Computed values

[SevenNet-0+D3(BJ) (machine-learned potential)] YScAl2O6 in P21/c: lowest zone-centre optic mode frequency (negative when imaginary) = -63.57 cm^-1
[PBE] KHF2 (potassium hydrogen fluoride) in I4/mcm, +0.75% uniaxial strain along [100]: conduction-band effective mass = 0.57 m0
[MACE-MPA-0 (machine-learned potential)] Ge3Sn in P63mc, +0.5% biaxial strain in the (0001) plane (remark: without LO-TO splitting): highest optical phonon frequency at Γ = 237 cm^-1
[GW (G₀W₀@PBE)] InN2Sc in R-3m, -2% biaxial strain in the (0001) plane: calculated electronic band gap = 2.74 eV
[PBEsol] K2TaSbO6 in P4/mmm: lowest zone-centre optic mode frequency (negative when imaginary) = 72.16 cm^-1
[PET-MAD-S 1.6 (machine-learned potential)] CuNaS in P4/nmm, +3% biaxial strain in the (001) plane: elastic strain energy = 8.596 meV atom⁻¹, average in-plane stress (tensile positive) = 2.569 GPa
[revPBE] Cd3Mg3S5Se in P3m1, on the lattice of Mg3Zn3S5Se: conduction-band effective mass = 0.21 m0
[optB88-vdW] AuCuSn2 in P3m1, -3.6% biaxial strain in the (0001) plane: density of states N(E) averaged over approximately E_F ± 0.4 eV = 0.352 states/eV per atom, average in-plane stress (tensile positive) = -4.683 GPa
[PBE+U] K6Mn2Na8O9 in P-3: highest spin moment of any atom = 4.520 μ_B
[PBEsol] MgPb4S4Se in Cm: ρ = 7.152 g/cc, average nearest-neighbor distance = 2.789 angstrom, unit-cell parameter a = 13.68 angstrom, lattice parameter b = 4.104 angstrom, unit-cell parameter c = 10.11 angstrom, lattice parameter β (conventional cell) = 119.8 deg
[r2SCAN] AsCe2N2 in I4/mmm, at 2 GPa (remark: doubtful): density of states N(E) averaged over approximately E_F ± 0.2 eV = 0.445 states/eV per atom
[PBEsol] As4GaIn4P in I4mm, -4.5% uniaxial strain along [100]: calculated electronic band gap = 0.00 eV
[MACE-MPA-0+D3(BJ) (machine-learned potential)] GaN6Sc5 in P4/mmm, +1% biaxial strain in the (001) plane: elastic strain energy = 2.742 meV atom⁻¹, average in-plane stress (tensile positive) = 3.897 GPa
[CHGNet 0.3.0+D3(BJ) (machine-learned potential)] ZrI4 (zirconium(IV) iodide) in P-43m, +2% biaxial strain in the (001) plane: V/N = 45.6 Å³ per atom
[PBE] NbS3SeW, atomically thin sheet, +1.5% uniaxial strain in its plane, at right angles to a shortest lattice vector: in-plane lateral strain = -0.361 %
[PBEsol] CaGe2Zn2 in P4/nmm: V/N = 18.8 Å³ per atom; vs observed: CaGe2Zn2 (I4/mmm): volume 19.23 Å³/atom (diffraction)